Calculated properties

CdI2-type MgI2 in P-3m1 / PET-MAD (a learned potential that was trained on r2SCAN), at its own relaxed structure and not DFT's / mean atomic volume: 35.6 A^3/atom [observed: volume 34.18 Å³/atom (150 K, diffraction)]